fluorite-type PtSn$_2$ (space group Fm-3m), (311) surface, 9.7 Å film | r²SCAN+rVV10 | E$_{vac}$ − E$_F$: 4.64 eV
orthorhombic perovskite ScAlO$_3$, C$_\text{O}$ center (site 1 of 2), 4.17% C | mBEEF | total spin moment per cell: 2 μ_B | largest on-site spin moment: 0.756 μ_B
La$_2$RhAl$_4$Ge$_2$ (space group I4/mmm), (100) surface, 4.3 Å film | DFT-PBEsol | E$_{vac}$ − E$_F$: 3.68 eV
CoRh2Pd12 (space group C2/m) | SevenNet-0 (machine-learned potential) | bulk modulus B: 170 GPa
Ba2AuGa3Ge4 (space group P-4m2), neutral Ga vacancy (5-fold site), 40-atom cell | r²SCAN+SOC | density of states within about 0.4 eV of the Fermi energy: 0.330 states/eV per atom
AgCrO$_3$F (space group C2/m), two-dimensional (2D) nanosheet, 1 layer | rVV10 | E$_f$: -1.51 eV/atom
Mg$_2$Cd$_3$S$_4$Se (space group R3m), (11-20) surface, 4.1 Å film | DFT (LDA) | ionisation energy: 6.00 eV
Nb$_3$S$_4$ (space group P-3m1) | r²SCAN+D3(BJ) | volume: 16.9 Å^3/atom
CrIr (space group P4/mmm), (101) surface, 8.6 Å film | DFT-PBEsol (remark: doubtful: the cells may be in different spin or electronic states, so their differences needn't come from the stated change) | mean nearest-neighbour distance: 2.455 angstrom | geometric slab thickness excluding atomic radii: 6.346 angstrom | separation of the closest pair of atoms: 2.414 angstrom
MgCd$_3$Hg$_2$S$_6$ (space group Cm) | DFT (LDA) | computed widest DOS gap near the Fermi level E$_F$: 0.480 eV | computed energy gap between occupied and unoccupied states: 0.480 eV
Sn4PtS9Se (space group Cm), sheet, 2 layers | HISS (remark: doubtful) | electron affinity: 4.89 eV
Cd$_5$SSe$_3$Te (space group R3m) | hybrid DFT (HSE06) | a-axis lattice constant: 4.365 angstrom | cell length c: 53.55 angstrom | density: 5.405 g/cm³ | mean nearest-neighbour distance: 2.644 angstrom | separation of the closest pair of atoms: 2.552 angstrom
Sc3Zn4Si2 (space group P-62m), (10-10) surface, 22.2 Å film | DFT (LDA) (remark: doubtful: it includes the strain energy of another functional's geometry) | γ$_{surf}$: 2.01 J m-2
RuPdPtO$_6$ (space group P312) | r²SCAN+rVV10 | E$_f$: -0.65 eV/atom
LaYBi (space group P4/nmm), (100) surface, 9.2 Å film | DFT (r2SCAN) | mean nearest-neighbour distance: 3.286 angstrom | geometric slab thickness excluding atomic radii: 7.316 angstrom | separation of the closest pair of atoms: 3.234 angstrom
AgAlS$_2$ (space group Pna2$_1$), (010) surface, 7.9 Å film | mBEEF | electron affinity: 3.67 eV
Pt$_2$CuZn (space group P4/mmm) | HISS | density of states within about 0.4 eV of the Fermi energy: 0.260 states/eV per atom
SrCaSi (space group F-43m), (110) surface, 10.4 Å film | vdW-DF-C09 | ionisation energy: 2.37 eV
Li3Au8 (space group C2/m) | DFT (r2SCAN) | average distance d$_{avg}$ from Au to the 12 nearest atoms: 2.855 angstrom
Rb$_2$CdCl$_2$Br$_2$ (space group I4/mmm), (100) surface, 10.4 Å film | hybrid DFT (HSE06) | computed lowest direct band-gap energy E$_{dir}$: 4.293 eV
Zr$_2$WGe$_2$ (space group P4/mbm), (100) surface, 10.2 Å film | DFT-PBEsol | density of states within about 0.2 eV of the Fermi energy: 0.772 states/eV per atom
SiP (space group R-3m), two-dimensional (2D) nanosheet, 1 layer | vdW-DF2 | computed band gap: 1.98 eV [experiment: bulk SiP (Cmc21): band gap 1.71 eV]
Cu$_2$HfS$_2$Se (space group C2/m), (100) surface, 9.2 Å film | hybrid DFT (HSE06) | γ$_{surf}$: 0.24 J m-2
Sn3Bi6Sb2As (space group C2/m) | DFT (r2SCAN) | average distance d$_{avg}$ from Sb to the 6 nearest atoms: 3.164 angstrom | average distance d$_{avg}$ from As to the 6 nearest atoms: 3.047 angstrom